DFT results

LuYH4S4Cl2 (Pm) by DFT-LDA -> conduction-band effective mass 0.74 m_0
MgKSbCl6 (P312) by PET-MAD-S 1.6 (machine-learned potential) -> lowest q = 0 optical phonon frequency ν_opt (minus sign if imaginary) 22.99 cm^-1
VH4O2BrCl (Cm) by LDA+U (remark: not the ground state) -> hole effective mass mh* harmonically averaged over directions 2.789 m_0, largest atomic spin magnetic moment 2.181 μB
Mo2WN6 (molybdenum tungsten nitride) (C222) by GGA-PBEsol -> S-wave velocity of the polycrystalline material 2.253 km s⁻¹, Debye temperature (elastic) 277.0 K
ZnHgSeS (Cc), +2.4% [010] uniaxial strain by MACE-MPA-0 (machine-learned potential) -> cell volume per atom 25 Å³ per atom
La3ScS (lanthanum scandium sulfide) (Pm-3m) by DFT-LDA -> E_form -0.6 eV/atom
AlInGa4P4Sb2 (P1) by HSE -> cell volume per atom 24 Å³ per atom
Ru2IrAg intermetallic (Pmmm) by rev-vdW-DF2 -> cell volume per atom 15 Å³ per atom
TlNa2PBr6 (R-3) by GGA-PBEsol -> B0 14 GPa
Ti3Mn2Fe intermetallic (P4/mmm), -3% isotropic strain within the (001) plane by PET-OMat-S (machine-learned potential) (remark: without LO-TO splitting) -> highest Γ-point phonon frequency 322 cm^-1
HgZn2S3 (mercury zinc sulfide) (Imm2) by GGA-PBEsol -> E_form -0.6 eV/atom
Ga6As5Sb (P3m1) by LAK -> calculated VBM–CBM gap 0.3 eV
Zr2Co (I4/mmm) by GGA-PBEsol -> B0 130 GPa; vs lab value: Zr2Co (tetragonal CuAl2-type, I4/mcm): bulk modulus = 100 GPa (303 K, high-pressure synchrotron XRD)
BaGaSb (P3m1) by PET-OMAD-S (machine-learned potential) -> E_form -0.7 eV/atom
In3Sc2Os (P4/mmm) by GGA-PBEsol (remark: without LO-TO splitting) -> highest Γ-point phonon frequency 297 cm^-1
HfNbRuZn intermetallic (I4/mmm), [001]–[110] shear strain: +2.25% by WC -> electronic density of states near the Fermi level (within about 0.2 eV) 0.804 states/eV per atom